{"formula": "NbAl12", "sg": "Im-3", "xc": "r2SCAN meta-GGA", "net magnetic moment μ [μB per atom]": 0.00}
{"formula": "cubic ordered Ga0.875Al0.125As", "sg": "F-43m", "xc": "HSE06 hybrid DFT", "calculated band-gap energy [eV]": 1.55}
{"formula": "barite-type BeSrF4", "xc": "r2SCAN meta-GGA", "net magnetic moment μ [μB per atom]": 0.00}
{"formula": "tetragonal ordered InAs0.5P0.5", "sg": "I-42d", "case": "(101) slab", "xc": "r2SCAN+rVV10", "surface energy σ [J m⁻²]": 0.97}
{"formula": "monoclinic Ni9Co", "sg": "P21", "xc": "r2SCAN meta-GGA", "density [g/cm^3]": 9.18, "ΔE vs. competing phases [meV atom⁻¹]": 40, "cohesive energy [eV/atom]": 4.63, "total DOS at the Fermi energy [per eV per atom]": 1.12}
{"formula": "tetragonal Be2GeTe4", "sg": "I-42m", "xc": "r2SCAN+rVV10", "net magnetic moment μ [μB per atom]": 0.00}
{"formula": "orthorhombic Pd22Se3", "sg": "C222", "xc": "r2SCAN meta-GGA", "density [g/cm^3]": 10.39, "ΔE vs. competing phases [meV atom⁻¹]": 33, "cohesive energy [eV/atom]": 3.98, "total DOS at the Fermi energy [per eV per atom]": 1.08}
{"formula": "tetragonal Cu3Li5Cs8Te8", "sg": "P-4m2", "xc": "r2SCAN with spin-orbit coupling", "spin splitting at the top of the valence band with the r2SCAN meta-GGA [meV]": 0.000, "r²SCAN linear spin-splitting constant α_VBM [eV Å]": 0.06, "Rashba contribution to the spin texture at the valence band edge (r2SCAN) [%]": 0.00, "CB-edge spin splitting Δc from r2SCAN [meV]": 0.000, "r2SCAN k-linear spin-splitting coefficient at the CBM [eV Å]": 0.07}
{"formula": "MnNi3Al4", "sg": "Cmmm", "xc": "r2SCAN meta-GGA", "G [GPa]": 64, "E [GPa]": 168}
{"formula": "cubic Cd26RbS26F", "sg": "Fm-3m", "xc": "r2SCANh", "cell volume per atom [Å3/atom]": 20.4}
{"formula": "KRuIr3As4", "sg": "Pma2", "xc": "r2SCAN meta-GGA", "cell volume per atom [Å3/atom]": 24.6}
{"formula": "monoclinic Ir2KO4", "sg": "P21/m", "xc": "r2SCAN meta-GGA", "bulk modulus B [GPa]": 84}
{"formula": "HfTiO4", "sg": "I41md", "xc": "r2SCAN meta-GGA", "bulk modulus B [GPa]": 228, "experiment": "HfTiO4 (columbite-type (alpha-PbO2), disordered cations, Pbcn): bulk modulus = 147 GPa (ceramic, 300 K, high-pressure x-ray diffraction)"}
{"formula": "orthorhombic Ir2Nb6B9", "sg": "Fmmm", "xc": "r2SCAN meta-GGA", "formation enthalpy [eV/atom]": -0.69}
{"formula": "orthorhombic NbY3O7", "sg": "C2221", "xc": "r2SCAN meta-GGA", "density [g/cm^3]": 5.35, "ΔE vs. competing phases [meV atom⁻¹]": 7, "cohesive energy [eV/atom]": 7.14}
{"formula": "CuGeAsS", "sg": "Pca21", "xc": "r2SCAN meta-GGA", "density [g/cm^3]": 5.03, "ΔE vs. competing phases [meV atom⁻¹]": 21, "cohesive energy [eV/atom]": 3.64}